Simulation summary

At the LAK level, PbBiFeTiO6 [Imm2] (biaxially strained by -1.5% in the (100) plane) shows a calculated electronic band gap of 1.70 eV.

According to DFT-PBE, Ti3VO8 [P-4m2] (uniaxial strain ∥ [001]: -1.6%) has a calculated electronic band gap of 0.00 eV.

At the PBE+D3(BJ) level, CdZnS2 [P3m1] (-3.6% strain along [1-100], no Poisson relaxation) shows a calculated electronic band gap of 1.56 eV.

According to DFT-PBE, Pb2FeNbO6 [P4/mmm] ((001)-plane biaxial strain: +2.4%, cell clamped out of plane) (remark: not the ground state) has a calculated electronic band gap of 0.00 eV. In experiments on unstrained PbFe0.5Nb0.5O3 (perovskite, Cm), the band gap is 2.67 eV (ceramic).

According to DFT-PBEsol, MgZnO2 [C2/m] (biaxially strained by +1.5% in the (001) plane) has a calculated electronic band gap of 2.04 eV. In experiments on MgZnO2 (alloy, P63mc), the band gap is 4.5 eV (film).

According to WC, CaHg5 [P6/mmm] has a calculated electronic band gap of 0.00 eV. As measured, CaHg5 (phase not stated) has a band gap of 0 eV (a metal, no gap).

At the DFT-PBE level, quicklime (CaO) (0.5 GPa) shows a calculated electronic band gap of 3.66 eV. When CaO (Fm-3m) at ambient pressure is measured, the band gap is 6.9 eV (direct, from optical data).

At the DFT-r2SCAN level, NaB [P63/mmc] shows a calculated electronic band gap of 0.00 eV.

At the revTPSS level, Sc2MnFeSi2 [P-4m2] (using the La2MnFeSi2 cell parameters) shows a calculated electronic band gap of 0.00 eV.

At the SCAN level, InAu2Sb3 [P3m1] shows a calculated electronic band gap of 0.00 eV.

According to HSEsol, enargite-type copper selenophosphate (biaxially strained by +1% in the (100) plane) has a calculated electronic band gap of 1.03 eV. When unstrained Cu3PSe4 (Pmn21) is measured, the band gap is 1.4 eV (powder, 295 K, diffuse reflectance).

According to PBEsol+D3, Cd2Zn6S7Se [P3m1] (biaxially strained by -0.8% in the (0001) plane) has a calculated electronic band gap of 1.39 eV.

According to DFT (LDA), Ta2Nb3C5 [C2/m] (using the Ta2Nb3N5 cell parameters) has a calculated electronic band gap of 0.00 eV.

According to HSE06@PBE, GeSi3 [R3m] has a calculated electronic band gap of 1.07 eV.

At the revPBE level, La2PbSnO6 [R-3] shows a calculated electronic band gap of 2.66 eV.

At the DFT-r2SCAN level, strontium peroxide (SrO2) [I4/mmm] (4 GPa) shows a calculated electronic band gap of 3.46 eV.